| Crystal | Symmetry | Functional | Remark | Result | experiment |
|---|---|---|---|---|---|
| LaZnO₂ | #12 | r²SCAN | - | volume 17 Å³ per atom | - |
| FeF₃ | #5 | r2SCAN+U | - | bulk modulus 23 GPa | FeF3 (R-3c): bulk modulus 14 GPa (time-of-flight neutron powder diffraction to 8.28 GPa) |
| TiSn2 | I4/mmm | r²SCAN | - | density 6.92 g/cm³; cohesive energy 3.72 eV/atom; states at Fermi level 0.675 per eV per atom | - |
| LiPt₂Al | #4 | r²SCAN | - | shear modulus 50 GPa; Young's modulus 135 GPa | - |
| Re₂RuZn₂P₃ | #6 | r2SCAN+rVV10 | the magnetic order is undecided | largest atomic moment 0.25 μB; magnetisation 0.04 T; size of the spin polarisation at Fermi level 12 %; lead of parallel spins over the best other order 0.0 meV per magnetic atom | - |
| CuCo2FeO5 | P21 | r2SCAN+U | the magnetic order is undecided | largest atomic moment 3.95 μB; magnetisation 0.29 T; lead of parallel spins over the best other order -83 meV per magnetic atom | - |
| Lu₂RuO₅ | #19 | r²SCAN | the magnetic order is undecided | largest atomic moment 1.11 μB; magnetisation 0.24 T; lead of parallel spins over the best other order 0.0 meV per magnetic atom | - |
| ScMo₂N₃ | #194 | r²SCAN | - | formation energy -1.0 eV per atom | - |